When TaB2 (P6/mmm) is measured, the volume is 8.90 Å³/atom (diffraction) and the formation enthalpy is -189 kJ/mol (at 298 K, by fluorine bomb calorimetry). When AlB2-type TaB₂ (P6/mmm) (compare: elements) is calculated with LDA, the V0 (LDA) is 8.85 A^3/atom and the energy of formation ΔEf (DFT-LDA) is -0.719 eV per atom.